Calculated properties

According to HSE06, Na3Ba3P2Sb (P-62m) has a theoretical band gap of 1.6 eV. According to HSE06, wurtzite boron phosphide (No. 186) (uniaxial [11-20] strain of +1%) has a theoretical band gap of 1.8 eV. As measured, unstrained BP (zinc blende, F-43m) has a band gap of 2.0 eV. At the HSE06 level, WHf2S3Se3 (No. 156) shows a theoretical band gap of 0.0 eV. At the HSE06 level, SrSnP (P4/nmm) shows a theoretical band gap of 0.0 eV. When it is measured, the band gap is 0 eV (a metal, no gap). At the HSE12 level, Mg2SeTe (R3m) (-2.4% biaxial strain in the (0001) plane) shows a theoretical band gap of 2.8 eV. According to LDA, B20 cobalt monosilicide (No. 198) (uniaxial [110] strain of -2.4%) has a theoretical band gap of 0.0 eV. At the HSE06 level, AlPbO3 (P-31m) shows a theoretical band gap of 1.2 eV. At the r²SCAN level, tetragonal silicon disulfide shows a theoretical band gap of 3.5 eV. According to HSE06, HgBeS2 (No. 8) ((001) biaxial strain, ε = -0.75%) has a theoretical band gap of 2.1 eV. At the HSEsol level, Cd4MgSe5 (No. 82) shows a theoretical band gap of 1.7 eV. According to HSE06, BiYNa2Te3Se (No. 6) ((010) biaxial strain, ε = +1%) has a theoretical band gap of 2.1 eV. At the AM05 level, SnSc4N2S (No. 187) shows a theoretical band gap of 0.0 eV.